formula & space group & method & remark & calculated E_g [eV] & observed \\
\hline
La-Th-Ni compound LaThNi2 & #59 & r2SCAN+rVV10 & - & 0.00 & - \\
β-zirconium nitride bromide & - & HSE06 & - & 2.39 & - \\
Y-Pd compound YPd & #63 & r²SCAN & - & 0.00 & - \\
calcium ruthenium cadmium hydride (CaRuCdH6) & #216 & HSE06 & - & 4.10 & - \\
lithium lead zinc oxide (Li2PbZnO4) & #10 & HSE06 & - & 2.62 & - \\
Be3HCO3(OH) & #6 & DD-r2SCANH & - & 8.51 & - \\
cadmium aluminum selenide & #121 & GW (G0W0 from r2SCAN) & - & 3.32 & CdAl2Se4 (I-4): band gap 2.95 eV (single crystal, 295 K, transmittance and reflectance) \\
Sc4C2PI & #166 & r2SCAN+rVV10 & - & 0.00 & - \\
Li2BaCaH6 & Fm-3m & HSE06 & - & 2.82 & - \\
sodium lithium sulfide (NaLiS) & #129 & HSE06 & - & 4.20 & - \\
sodium aluminum telluride (Na3AlTe3) & #15 & HSE06 & - & 2.87 & - \\
calcium mercury fluoride (CaHg2F6) & #71 & r2SCAN+rVV10 & - & 2.48 & - \\
NdB3O6 & C2/c & r²SCAN & 4f levels left out & 6.23 & - \\
tantalum vanadium oxide (TaVO5) & #62 & HSE06 & - & 3.56 & - \\
Mg-Rh-Sn compound MgRhSn & #62 & PBEsol & - & 0.00 & - \\
barium lanthanum aluminum silicide (BaLa2Al2Si2) & #44 & r²SCAN & - & 0.00 & - \\
Tl2AlSe2Br & Cmme & HSE06+D3 & - & 1.97 & - \\
Ni-Rh-Pt compound Ni2Rh2Pt & #139 & r²SCAN & - & 0.00 & - \\
WTeSe & P-3m1 & HSE06 & - & 1.03 & - \\
K4Y3Cu3S8 & C2/m & r²SCAN & - & 0.56 & - \\
rubidium lithium selenide (RbLiSe) & #129 & HSE06 & - & 3.37 & - \\
lithium protactinium oxide (LiPaO3) & #141 & HSE06 & - & 4.16 & - \\
zirconium pyroarsenate & #14 & DD-r2SCANH with spin-orbit coupling & - & 8.27 & - \\
indium aluminum sulfide (InAlS3) & #58 & HSE06 & - & 2.92 & - \\
copper scandium selenide (CuScSe2) & #156 & HSE06 & - & 1.57 & - \\
Sr-Ca-Pt compound SrCaPt & #216 & r2SCAN+rVV10 & - & 0.00 & - \\
ScSBr & #59 & HSE06 & - & 3.12 & - \\
zirconium orthogermanate & #141 & GW (G0W0 from r2SCAN) & - & 6.89 & - \\
KYSiSe4 & #4 & HSE06 & - & 3.11 & - \\
BaSiO3 & P212121 & r2SCAN+rVV10 & - & 5.35 & - \\
CsTlGe2Cl6 & #146 & HSE06 & - & 3.75 & - \\
Ti-Nb compound TiNb & #221 & r²SCAN & - & 0.00 & - \\